Computed values

Q: What does PBE give for PdAuSn8 (C222) (-3% biaxial strain in the (100) plane) (remark: doubtful)?
A: The electronic density of states near the Fermi level (within about 0.2 eV) is 0.429 states/eV per atom and the strain energy per atom is 13.07 meV per atom.

Task: estimate the PBEsol result for ordered Ta0.75Nb0.25C (C2/m, No. 12) (uniaxially strained by +0.8% along [010]).
Answer: electronic density of states near the Fermi level (within about 0.2 eV) 0.336 states/eV per atom, strain energy per atom 0.985 meV per atom and uniaxial normal stress (compression negative) 4.112 GPa

Task: estimate the optB88-vdW result for Ge2Pd3PtSi2 (Pm, No. 6) (+2.25% [010]/[001] shear strain).
Answer: electronic density of states near the Fermi level (within about 0.2 eV) 0.263 states/eV per atom, strain energy per atom 1.636 meV per atom and shear stress τ 1.438 GPa

Q: What does RPBE give for Al2FeLaO6 (Fm-3m, No. 225) (remark: not the ground state; doubtful)?
A: The electronic density of states near the Fermi level (within about 0.2 eV) is 0.213 states/eV per atom and the spin polarization near the Fermi level is -75.85 %.

Q: What does PBEsol give for Si4TaV (Amm2, No. 38)?
A: The electronic density of states near the Fermi level (within about 0.2 eV) is 0.572 states/eV per atom.

Task: estimate the r2SCAN result for AuNiPdSn (P3m1, No. 156) (+1.2% (11-20) biaxial strain).
Answer: electronic density of states near the Fermi level (within about 0.2 eV) 0.464 states/eV per atom and Fermi-surface average of vF 5.138 10⁵ m/s

Q: What does rev-vdW-DF2 give for Hf2NbSi4V (Pmmm, No. 47)?
A: The electronic density of states near the Fermi level (within about 0.2 eV) is 0.552 states/eV per atom.

Task: estimate the WC result for AlB2-type MgB2 (P6/mmm).
Answer: electronic density of states near the Fermi level (within about 0.2 eV) 0.233 states/eV per atom and Fermi-surface average of vF 8.374 10⁵ m/s

Task: estimate the revPBE result for Al2Cu (P-3m1).
Answer: electronic density of states near the Fermi level (within about 0.2 eV) 0.249 states/eV per atom

Task: estimate the PBE result for N4PSc5 (I4/m, No. 87) (+1.5% (001) biaxial strain).
Answer: electronic density of states near the Fermi level (within about 0.2 eV) 0.062 states/eV per atom, strain energy per atom 6.343 meV per atom and mean in-plane stress σ∥ (positive = tensile) 5.216 GPa

Q: What does PBE give for BaP2Pd2 (P4/mmm, No. 123)?
A: The electronic density of states near the Fermi level (within about 0.2 eV) is 0.276 states/eV per atom.

Q: What does PBEsol give for fluorite-type CoSi2 (Fm-3m)?
A: The electronic density of states near the Fermi level (within about 0.2 eV) is 0.350 states/eV per atom and the Fermi-surface average of vF is 7.398 10⁵ m/s.

Q: What does WC give for O4TaTi (Cmmm, No. 65) (-1.5% (100) biaxial strain)?
A: The electronic density of states near the Fermi level (within about 0.2 eV) is 0.537 states/eV per atom, the spin polarization near the Fermi level is 37.01 % and the largest local magnetic moment (spin contribution) is 0.369 μ_B.

Q: What does PBE give for Co5NiPd2 (P3m1, No. 156) (+3% (0001) biaxial strain)?
A: The electronic density of states near the Fermi level (within about 0.2 eV) is 1.095 states/eV per atom, the spin polarization near the Fermi level is -66.62 %, the largest local magnetic moment (spin contribution) is 1.917 μ_B, the strain energy per atom is 23.25 meV per atom and the mean in-plane stress σ∥ (positive = tensile) is 9.450 GPa.

Q: What does r2SCAN give for AsSb3 (Cm, No. 8) (-0.5% (100) biaxial strain) (remark: doubtful)?
A: The electronic density of states near the Fermi level (within about 0.2 eV) is 0.064 states/eV per atom.

Task: estimate the LDA (VWN) result for Fe2Pd5Pt (P4/mmm, No. 123).
Answer: electronic density of states near the Fermi level (within about 0.2 eV) 1.083 states/eV per atom, spin polarization near the Fermi level -50.60 % and largest local magnetic moment (spin contribution) 3.239 μ_B

Q: What does PBE give for Al4AuCu (I422, No. 97) (uniaxially strained by -1% along [001])?
A: The electronic density of states near the Fermi level (within about 0.2 eV) is 0.333 states/eV per atom.

Q: What does PBEsol give for B2 TiPt (Pm-3m)?
A: The electronic density of states near the Fermi level (within about 0.2 eV) is 1.393 states/eV per atom and the Fermi-surface average of vF is 3.978 10⁵ m/s.

Task: estimate the r2SCAN+rVV10 result for C3Si2Sn3 (P3m1, No. 156).
Answer: electronic density of states near the Fermi level (within about 0.2 eV) 0.179 states/eV per atom

Task: estimate the LDA result for GeTa (F-43m, No. 216).
Answer: electronic density of states near the Fermi level (within about 0.2 eV) 0.838 states/eV per atom and Fermi-surface average of vF 3.782 10⁵ m/s

Task: estimate the revTPSS result for WC-type NbN (P-6m2) (-2.4% biaxial strain in the (10-10) plane).
Answer: electronic density of states near the Fermi level (within about 0.2 eV) 0.110 states/eV per atom, strain energy per atom 30.41 meV per atom and mean in-plane stress σ∥ (positive = tensile) -19.09 GPa

Task: estimate the PBE result for MnTaZr (Imma, No. 74) (-3% (010) biaxial strain).
Answer: electronic density of states near the Fermi level (within about 0.2 eV) 0.796 states/eV per atom, strain energy per atom 28.29 meV per atom and mean in-plane stress σ∥ (positive = tensile) -8.745 GPa

Q: What does PBE give for AlGaNP (Pmm2, No. 25) (uniaxially strained by +1.5% along [100], zero transverse strain) (remark: doubtful)?
A: The electronic density of states near the Fermi level (within about 0.2 eV) is 0.033 states/eV per atom.

Q: What does PBEsol give for Pb3Si5 (Pmm2, No. 25) (-2% (001) biaxial strain)?
A: The electronic density of states near the Fermi level (within about 0.2 eV) is 0.352 states/eV per atom and the mean in-plane stress σ∥ (positive = tensile) is -1.357 GPa.

Task: estimate the LDA result for MoN2Nb (P-3m1, No. 164) (uniaxially strained by -3% along [0001]).
Answer: electronic density of states near the Fermi level (within about 0.2 eV) 0.391 states/eV per atom and Fermi-surface average of vF 5.997 10⁵ m/s

Task: estimate the PBE result for CHfNbSi (R3m, No. 160).
Answer: electronic density of states near the Fermi level (within about 0.2 eV) 0.693 states/eV per atom and Fermi-surface average of vF 3.468 10⁵ m/s

Task: estimate the PBEsol result for titanium carbide (TiC) (Fm-3m, No. 225) (with the lattice vectors of HfC).
Answer: electronic density of states near the Fermi level (within about 0.2 eV) 0.177 states/eV per atom, Fermi-surface average of vF 5.293 10⁵ m/s, Hill-averaged shear modulus GH 99.16 GPa, E_Hill 223.4 GPa, C11 183.3 GPa and C12 57.98 GPa
As measured, unstrained TiC (face centered cubic, Fm-3m) has a shear modulus of 186 GPa. As measured, unstrained TiC (phase not stated) has a Young's modulus of 450 GPa (fibre, tensile).

Q: What does AM05 give for Co2NCl (P3m1)?
A: The electronic density of states near the Fermi level (within about 0.2 eV) is 1.091 states/eV per atom, the Fermi-surface average of vF is 1.337 10⁵ m/s, the spin polarization near the Fermi level is -37.82 % and the largest local magnetic moment (spin contribution) is 1.533 μ_B.

Task: estimate the r2SCAN+D3(BJ) result for ordered Hf0.5Zr0.5SeTe (P2/m, No. 10).
Answer: electronic density of states near the Fermi level (within about 0.2 eV) 0.082 states/eV per atom

Q: What does PBE give for GaLaSe3 (Pm-3m, No. 221)?
A: The electronic density of states near the Fermi level (within about 0.2 eV) is 0.334 states/eV per atom and the energy difference ΔE with respect to the R-3c phase is 209.2 meV per atom.

Task: estimate the PBE result for iron (Fe) (Fm-3m, No. 225) (remark: doubtful).
Answer: electronic density of states near the Fermi level (within about 0.2 eV) 1.727 states/eV per atom, Fermi-surface average of vF 3.557 10⁵ m/s, Hill-averaged shear modulus GH 172.2 GPa, E_Hill 430.4 GPa, C11 426.3 GPa and C12 217.3 GPa
Experimentally, Fe (Im-3m) has a shear modulus of 83 GPa (298 K) and a Young's modulus of 212 GPa (polycrystal, 293 K, flexural resonance).

Q: What does r2SCAN give for hcp zinc (uniaxially strained by -1% along [0001])?
A: The electronic density of states near the Fermi level (within about 0.2 eV) is 0.169 states/eV per atom, the Fermi-surface average of vF is 15.24 10⁵ m/s, the strain energy per atom is 0.745 meV per atom and the uniaxial normal stress (compression negative) is -1.395 GPa.